Au2GaSn2 [Cmc21, no. 36], +2.4% uniaxial deformation along [010]
functional: HSE06
volume per atom: 24.4 Å³/atom

chalcopyrite cadmium silicon arsenide
functional: rMS-RPBEl
median optical transition energy: 3.570 eV

BeMgO2 [I-42d, no. 122]
functional: HSE06+BSE
589 nm refractive index with excitonic contributions included: 1.761

Ta3W13 [Amm2, no. 38]
functional: r2SCAN
longest W bond length in the first coordination shell: 2.788 Å

YFeIrSi2 [I-4m2, no. 119]
functional: r2SCAN+rVV10
electronic density of states near the Fermi level (within about 0.2 eV): 0.406 states/eV per atom

cubic calcium fluoride, under biaxial strain of +3% in the (110) plane, other dimensions fixed
functional: HSE06
mean nearest-neighbor separation: 2.394 Å
shortest Ca–neighbor distance in the first coordination shell: 2.394 Å
longest Ca bond length in the first coordination shell: 2.436 Å

COSe [R3m, no. 160]
functional: rVV10
B0: 9 GPa

C6H4Br2O2S [Pc, no. 7], (001) biaxial strain, ε = -1%
functional: PET-MAD-S 1.6+D3(BJ) (machine-learned potential)
volume per atom: 13.5 Å³/atom

KSnTe2 [I4/mcm, no. 140]
functional: vdW-DF-cx
electronic density of states near the Fermi level (within about 0.2 eV): 0.315 states/eV per atom

C22H32O4 [P-1, no. 2]
functional: rVV10
heat of formation: -0.21 eV atom⁻¹

CoPd [P4/mmm]
functional: PET-OMat-S (machine-learned potential)
heat of formation: 0.07 eV atom⁻¹

Ta3Co7FeAl [P3m1, no. 156]
functional: r2SCAN
heat of formation: -0.16 eV atom⁻¹

U2CoPtPb [Pmc21, no. 26]
functional: PBEsol
calculated band-gap energy: 0.00 eV

AgNa2VSe4 [I-42m]
functional: PBEsol
directionally averaged hole effective mass (harmonic mean): 0.588 m_0

ZnMg2S3 [P3m1]
functional: PBE0
calculated lowest direct band-gap energy E_dir: 4.410 eV

MnPdNiGa [I-4m2, no. 119]
functional: PBEsol
cell length a: 3.815 Å
lattice parameter c: 7.085 Å
mass density: 9.333 g cm⁻³
mean nearest-neighbor separation: 2.603 Å
shortest Ga–neighbor distance in the first coordination shell: 2.603 Å
longest Ga bond length in the first coordination shell: 2.698 Å

CrZr2NbN4 [I-4m2], spins alternating (101) planes
functional: r2SCAN
calculated band-gap energy: 0.00 eV

LaCe2Fe3Ge9 [Fmm2, no. 42]
functional: r2SCAN
longest Ge bond length in the first coordination shell: 2.334 Å

PtNi3Cu2 [P-3m1, no. 164]
functional: PET-OMat-S (machine-learned potential)
isotropic shear modulus μ (Hill approximation): 76.14 GPa
E_Hill: 200.7 GPa
single-crystal elastic constant C11: 314.5 GPa
single-crystal elastic constant C12: 124.8 GPa
single-crystal elastic constant C13: 113.5 GPa
single-crystal elastic constant C33: 319.8 GPa

ZrS2 (zirconium(IV) sulfide) [P63mc, no. 186]
functional: rev-vdW-DF2
volume per atom: 22.7 Å³/atom

Sc3CoGaAl2SnGe [Ima2, no. 46]
functional: r2SCAN
electronic density of states near the Fermi level (within about 0.4 eV): 0.369 states/eV per atom

Cs2LiYI6 [Fm-3m], -1% uniaxial strain along [110]
functional: MS-PBEl
remark: doubtful
electron effective mass m*: 1.24 m_0

BaZrO3 (BZO) [I4/mcm, no. 140], +4.5% shear, axes [110] and [001]
functional: HSE06
mean nearest-neighbor separation: 2.258 Å
shortest Zr–neighbor distance in the first coordination shell: 2.098 Å
longest Zr bond length in the first coordination shell: 2.100 Å

La5Si2O12 [C2/m]
functional: BLYP
remark: doubtful: it includes the strain energy of another functional's geometry
heat of formation: -3.27 eV atom⁻¹

Ti4CrMoPt2 [P4/mmm, no. 123]
functional: r2SCAN
remark: doubtful: the cells may be in different spin or electronic states, so their differences needn't come from the stated change
volume per atom: 15.1 Å³/atom

NiCu [Pm-3m, no. 221]
functional: rSCAN
electronic density of states near the Fermi level (within about 0.2 eV): 1.397 states/eV per atom
mean magnitude of the group velocity on the Fermi surface: 2.011 10⁵ m/s
spin polarization ratio near the Fermi energy: -71.40 %
highest spin moment of any atom: 0.260 μB

rock-salt tantalum monocarbide, +0.8% uniaxial deformation along [110]
functional: HSE06
volume per atom: 11.1 Å³/atom
measured: unstrained TaC (Fm-3m): volume 11.04 Å³/atom (diffraction)

Ta7Rh6 [R-3m, no. 166]
functional: OFR2
electronic density of states near the Fermi level (within about 0.4 eV): 0.851 states/eV per atom

CaCo2Si2 [I4/mmm, no. 139]
functional: PBEsol+DMFT
maximum long-time d-shell magnetic moment in the paramagnetic phase: 0.099 μB
maximum equal-time d-shell moment: 1.350 μB
mass enhancement m*/m: 1.211

NiPt3O8 [P-3m1]
functional: r2SCAN
directionally averaged hole effective mass (harmonic mean): 2.332 m_0

NbW5Mo [Fmm2, no. 42], (010) biaxial strain, ε = -1%
functional: r2SCAN
volume per atom: 15.9 Å³/atom

C8H6N2O2Te4 [P-1, no. 2], under biaxial strain of +3% in the (010) plane, other dimensions fixed
functional: HSEsol
calculated band-gap energy: 0.30 eV